When the (001) surface of Ca4Zn3Si in Pmm2 is calculated with PBEsol, the surface energy is 0.54 J/m2.

When the (112) face of Au8Cu4Sr in #139 is calculated with r²SCAN, the work function is 4.39 eV.

We ran PBEsol on C5Ga3Zr3 in #194 and found that its energy of formation is -0.30 eV/atom.

We ran r2SCAN+U+rVV10 on Na2Ni3O5 in #12 (remark: the magnetic order is undecided) and found that its net moment is 0.40 μB/atom.

We ran r2SCAN+rVV10 on TiS2 in R-3m and found that its density is 2.93 g/cm³, its energy above competing phases is 27 meV/atom and its cohesive energy is 5.18 eV/atom. As measured, TiS2 (P-3m1) has a cohesive energy of 4.94 eV per atom (heats of formation). As measured, TiS2 (hexagonal, P-3m1) has a density of 3.22 g/cm³.

We ran r2SCAN+rVV10 on AgBaS3Tb in #12 (remark: 4f moments left out) and found that its net moment is 0.00 μB/atom.

We ran HSE06 on O3Sr in #41 and found that its computed band gap is 4.50 eV.

When Bi24NbSb7Se48 in #1 is calculated with r2SCAN+rVV10 (remark: the magnetic order is undecided), the net moment is 0.03 μB/atom.

We ran r2SCAN+U on Fe2Li4MnNi3O16W2 in #8 and found that its shear modulus is 68 GPa and its Young's modulus is 175 GPa.

We ran r²SCAN on the (110) surface of Co2TaGa in Fm-3m and found that its work function is 4.60 eV.

When the (211) face of Ag7CuGa8Mg16Te32 in #121 is calculated with r²SCAN, the surface energy is 0.43 J/m2.

We ran PBEsol on Ni3Si2 in #63 (compare: mixture) and found that its volume in PBEsol is 11.08 Å³ per atom and its formation energy in PBEsol is -0.608 eV per atom. Experiment gives Ni3Si2 (Cmc21) a formation enthalpy of -228 kJ/mol (thermochemical value of Oelsen and Samson-Himmelstjerna).

When M′-neodymium tantalate is calculated with HSE06 (remark: 4f levels left out), the computed band gap is 5.59 eV.

When Zn4Sn3WP16O48 in P1 is calculated with r²SCAN (remark: the magnetic order is undecided), the net moment is 0.03 μB/atom.

When Bi2CaMg2 in #164 is calculated with HSE06, the computed band gap is 1.08 eV.

We ran r2SCAN, of the electrons alone, at long wavelengths on Ba3O13V4 in #15 and found that its refractive index is 1.822 and its birefringence is 0.054.